Calculated properties

Within PET-OMAD-S (machine-learned potential), ordered LaZnSi0.5Ge0.5 (C2/m) is found to have a volume of 22 Å3/atom.

Within r2SCAN, Ni2ZrSi2 (P4/nmm) is found to have a volume of 14 Å3/atom. As measured, Ni2ZrSi2 (I4/mmm) has a volume of 13.61 Å³/atom (diffraction).

ordered Cd0.25Zn0.75Se0.5Te0.5 (Cm) was studied in PBEsol, where its volume equals 27 Å3/atom.

ordered HfTaTe0.5S1.5Se2 (Cm) was studied in r2SCAN+D3(BJ), where its volume equals 23 Å3/atom.

Within PET-OMat-S (machine-learned potential), In2AuNiPd (P3m1) is found to have a volume of 19 Å3/atom.

PdTe (R3m) was studied in r2SCAN, where its volume equals 23 Å3/atom. Experiment gives PdTe (P63/mmc) a volume of 21.17 Å³/atom (diffraction).

Within r2SCAN+D3(BJ)-ATM+SOC, D024 Pt3Ti (P63/mmc) is found to have a volume of 15 Å3/atom. Experimentally, Pt3Ti (P-3m1) has a volume of 14.61 Å³/atom (diffraction).

Within PET-MAD-S 1.6 (machine-learned potential), Cs3BAs2 (C2/c) is found to have a volume of 40 Å3/atom.

InCuCoNb (F-43m) was studied in PBEsol, where its volume equals 14 Å3/atom.

Mn4OsGe (Cmmm) was studied in PBEsol (remark: doubtful: it relaxed to a cell whose proportions differ from the given one's by over 8%), where its volume equals 12 Å3/atom.

Within Stillinger-Weber (force field), Zn4STe3 (Cm) is found to have a volume of 26 Å3/atom.

ordered Hf0.5Ti0.5VGe (Cmcm) was studied in MACE-MPA-0 (machine-learned potential), where its volume equals 16 Å3/atom.

Sr3SiO (Imma) was studied in MACE-MPA-0 (machine-learned potential), where its volume equals 26 Å3/atom. Experiment gives Sr3SiO (Pnma) a volume of 25.54 Å³/atom (diffraction).

Within r2SCAN, CoCrV4 (P4/mmm) is found to have a volume of 12 Å3/atom.

Within PBEsol, ordered Ba0.25Sr0.75Po (Pm-3m) is found to have a volume of 40 Å3/atom.

ordered Cs1.5Rb0.5CdSnTe4 (P222) was studied in PBEsol, where its volume equals 37 Å3/atom.

Within PBEsol, Sr6Si2SO (C2/m) is found to have a volume of 29 Å3/atom.

Within PBEsol, WSc (P4/nmm) is found to have a volume of 19 Å3/atom.

AlPd2Y2 (P4/mbm) was studied in SevenNet-0 (machine-learned potential), where its volume equals 22 Å3/atom.

Within AM05, ordered Mo1.5W1.5Si (R32) is found to have a volume of 14 Å3/atom.

ordered LuPt5As0.5P0.5 (I4/mmm) was studied in r2SCAN, where its volume equals 16 Å3/atom.

CuPd2Zr (I4/mmm) was studied in PET-MAD-S 1.6 (machine-learned potential), where its volume equals 15 Å3/atom.

SnGe2C3Si2 (P1) was studied in SevenNet-0 (machine-learned potential), where its volume equals 14 Å3/atom.

Ta3NbCr4B8 (Cm) was studied in MACE-MPA-0 (machine-learned potential), where its volume equals 10 Å3/atom.

Within MS1, Ce3SnS8 (Pm-3m) is found to have a volume of 23 Å3/atom.

Within r2SCAN, In6Cu2CoNi6 (R-3) is found to have a volume of 16 Å3/atom.

Within HSE06, CaF2 (Fm-3m) is found to have a volume of 14 Å3/atom. When CaF2 (Fm-3m) is measured, the volume is 13.50 Å³/atom (100 K, diffraction).

Within LDA, ordered PbSnSe0.5S0.5Te (Pmm2) is found to have a volume of 28 Å3/atom.

PbSnCd2Ag4Te8 (Amm2) was studied in PBEsol, where its volume equals 33 Å3/atom.

Within rVV10, Sn4Al2Cu3Ag6 (C2/m) is found to have a volume of 20 Å3/atom.

YSc2GaO (Cmcm) was studied in MACE-MPA-0 (machine-learned potential), where its volume equals 18 Å3/atom.

Within PBEsol, Y2Pt2Ga (P4/mbm) is found to have a volume of 21 Å3/atom.